Calculated properties

a (103)-oriented Zn4Po3Se surface in No. 121 was studied in r2SCAN meta-GGA, where its surface energy per unit area equals 0.39 J m-2.
Within r2SCAN meta-GGA, a (0001)-oriented Ti5W4Al2B4C5 surface in No. 194 is found to have a surface energy per unit area of 2.42 J m-2.
Within DFT (PBEsol), C49-titanium disilicide is found to have a mass per unit volume of 4.14 g/cm3 and a DOS at EF of 0.26 per eV per atom. Experimentally, it has a density of 3.9 g/cm³ (C49).
Y3TcO7 in No. 20 was studied in r2SCAN meta-GGA, where its total magnetic moment per atom equals 0.00 μ_B/atom.
Within r2SCAN meta-GGA, Ti10Si3B17 in Cmcm is found to have a mass per unit volume of 4.44 g/cm3, an energy relative to the most stable decomposition products of 38 meV atom⁻¹, an energy of cohesion of 6.53 eV per atom and a DOS at EF of 0.16 per eV per atom.
Within r2SCAN+U, TiVSbO6 in No. 102 is found to have a cell volume per atom of 10.8 Å3/atom.
Within r2SCAN meta-GGA, the (001) surface of yttrium oxychloride (YOCl) in No. 59 is found to have an ionization energy of 8.61 eV.
Zr12Co15Al32 in No. 160 was studied in r2SCAN meta-GGA, where its mass per unit volume equals 5.40 g/cm3, its energy relative to the most stable decomposition products equals 28 meV atom⁻¹, its energy of cohesion equals 4.85 eV per atom and its DOS at EF equals 0.51 per eV per atom.
K2NiF4-type strontium orthostannate in No. 139 was studied in r2SCAN meta-GGA, where its incompressibility equals 126 GPa. In experiments on it, the bulk modulus is 122 GPa (powder, synchrotron XRD in a diamond anvil cell).
BaBe3O4 in No. 182 was studied in HSE06 hybrid DFT, where its calculated minimum direct energy gap equals 5.94 eV.
Mn2CrSbO6 in No. 2 was studied in r2SCAN+U, where its rigidity modulus equals 59 GPa and its E-modulus equals 157 GPa.
Within r2SCAN+rVV10, LiMg3InO5 in No. 8 is found to have a mass per unit volume of 4.67 g/cm3, an energy relative to the most stable decomposition products of 19 meV atom⁻¹ and an energy of cohesion of 4.99 eV per atom.